DFT results

Calculations on MgSnF6 (#225) with r2SCAN0 yield a volume of 15 Å³/atom.
With r2SCANh, we obtain for Zn8Ti6GeOsN16 (#1) (without spin polarization) a volume of 12 Å³/atom.
Calculations on LaMn3Fe4O12 (#204) with r2SCAN+U yield a volume of 11 Å³/atom.
Calculations on CaCu5 (#191) with r2SCAN meta-GGA yield a volume of 15 Å³/atom.
With r2SCAN meta-GGA, we obtain for Sr2ZnTeO6 (C2/m) a volume of 13 Å³/atom.
Calculations on Ni3Bi2Sb (#63) with r2SCAN meta-GGA yield a volume of 19 Å³/atom.
Calculations on Pd2Ga (#62) with r2SCAN meta-GGA yield a volume of 15 Å³/atom. Experimentally, it has a volume of 14.54 Å³/atom (diffraction).
With GGA-PBEsol, we obtain for CuTaO3 (C2/m) a volume of 14 Å³/atom.